According to HSE, MoSeTe in P-6m2 ((0001)-plane biaxial strain: +1%) has a calculated E_gap of 0.88 eV. According to HSEsol, Ge2ZrTiO8 in P-42m has a calculated E_gap of 2.90 eV. As measured, unstrained HfO2 (monoclinic, P21/c) has a band gap of 5.8 eV. According to r²SCAN, monoclinic hafnium(IV) oxide in P21/c ((010)-plane biaxial strain: +0.5%) has a calculated E_gap of 4.54 eV. When Bi2O3 (P21/c) is measured, the band gap is 2.8 eV (approximate). According to r2SCAN+D3(BJ), Bi2O3 (bismuth sesquioxide) in P-3m1 has a calculated E_gap of 1.48 eV. At the rSCAN level, BaNbO3 in Pm-3m (at 20 GPa) shows a calculated E_gap of 0.00 eV. At the LDA level, Ag3Cu3Sn2 in Pmm2 ((001)-plane biaxial strain: +1%) shows a calculated E_gap of 0.00 eV. At the GGA-PBE level, InGa2N3 in I-4m2 shows a calculated E_gap of 0.79 eV. Experimentally, unstrained BN (hexagonal, P63/mmc) has a band gap of 5.8 eV (298 K). At the GLLB-SC level, w-BN in P63mc (+2.25% shear strain between [1-100] and [11-20]) shows a calculated E_gap of 7.58 eV. According to GGA-PBE, NdIr3B2 in P6/mmm has a calculated E_gap of 0.00 eV. At the HSE level, ScAlO3 (scandium orthoaluminate) in R3c shows a calculated E_gap of 6.70 eV. At the revPBE level, ordered Zr0.25Ti0.75O2 in Pmmm shows a calculated E_gap of 1.88 eV. According to GW (G0W0 from PBEsol), HfZrGe2O8 in I-4 has a calculated E_gap of 6.06 eV. In the lab, Pb0.5Sr0.5TiO3 (alloy) shows an optical gap of 3.55 eV (film). At the HSEsol level, SrTi2PbO6 in P4/mmm (external pressure of 2 GPa) shows a calculated E_gap of 3.22 eV. According to r²SCAN, LiAsF6 (lithium hexafluoroarsenate(V)) in R-3 (under uniaxial strain of -3% in the [11-20] direction) has a calculated E_gap of 5.90 eV. Measurements on RuSi (P213) find a band gap of 0.26 eV (electrical transport). According to GGA-PBE, FeSi-type ruthenium monosilicide has a calculated E_gap of 0.24 eV. According to PBEsol+D3(BJ)-ATM, ordered In0.5Ga0.5S in P-6m2 has a calculated E_gap of 1.06 eV. According to LDA, Ti2Si3C5 in P3m1 (under uniaxial strain of -0.5% in the [0001] direction) has a calculated E_gap of 1.13 eV. At the HSE06@PBE level, BaSr2O3 in P-3m1 (under uniaxial strain of -2% in the [0001] direction) shows a calculated E_gap of 4.29 eV. When MgTiO3 (R-3) is measured, the band gap is 3.7 eV (298 K). At the GGA-PBEsol level, geikielite (magnesium titanium trioxide) shows a calculated E_gap of 3.59 eV. At the GGA-PBE level, YSc2Ga3N6 in Cm (on the lattice of YSc2In3N6) shows a calculated E_gap of 1.05 eV. At the LDA level, WReS3Se in P3m1 (in the TiReS3Se lattice) shows a calculated E_gap of 0.00 eV. When AlN (P63mc) is measured, the band gap is 6.2 eV (wurtzite, 298 K). At the PBE0@PBE level, wurtzite AlN in P63mc shows a calculated E_gap of 6.19 eV. At the MS2 level, ScReC2 in P63/mmc shows a calculated E_gap of 0.00 eV. At the HSE06@PBE level, Ge3N4 (trigermanium tetranitride) in P31c shows a calculated E_gap of 3.68 eV.